Simulation summary

PET-OMat-S (machine-learned potential) predicts that HfMoC (P3m1, no. 156) has an atomic volume of 14.2 Å3/atom. PBE+D3(BJ) predicts that 2H-SnS2 (P-3m1) has an atomic volume of 22.6 Å3/atom. revPBE gives B2NAs (P-4m2, no. 115) (uniaxially strained by +3% along [110]) an atomic volume of 9.9 Å3/atom. DFT-r2SCAN gives RhCuAl2 (P4/mmm, no. 123) an atomic volume of 13.1 Å3/atom. Experiment gives PdTe2 (P-3m1) at ambient pressure a volume of 23.90 Å³/atom (113 K, diffraction). DFT-PBEsol gives PdTe2 (P-3m1, no. 164) (P = 1 GPa) an atomic volume of 23.6 Å3/atom. When BP (F-43m) is measured, the volume is 11.68 Å³/atom (diffraction). PET-OMAD-S (machine-learned potential) predicts that zinc blende BP has an atomic volume of 11.5 Å3/atom. DFT-PBEsol gives SrCd2Si2 (P-3m1, no. 164) an atomic volume of 24.4 Å3/atom. PET-OMAD-S (machine-learned potential) predicts that SrIr2 (Fd-3m) has an atomic volume of 18.6 Å3/atom. As measured, unstrained Ba (Im-3m) has a volume of 62.50 Å³/atom (5 K, diffraction). optB86b-vdW predicts that Ba-I (uniaxially strained by -2.4% along [111]) has an atomic volume of 57.2 Å3/atom. Measurements on unstrained Ti2CS (P63/mmc) find a volume of 12.49 Å³/atom (diffraction). PET-OMat-S (machine-learned potential) gives H-phase Ti2CS (biaxially strained by +1% in the (0001) plane) an atomic volume of 12.7 Å3/atom. MACE-MPA-0 (machine-learned potential) gives YNi2B2C (I4/mmm) (-2% biaxial strain in the (001) plane) an atomic volume of 10.6 Å3/atom. Experimentally, HfNiSn (F-43m) at ambient pressure has a volume of 18.77 Å³/atom (diffraction). PW91 gives half-Heusler HfNiSn (F-43m, no. 216) (P = 8 GPa) an atomic volume of 18.0 Å3/atom.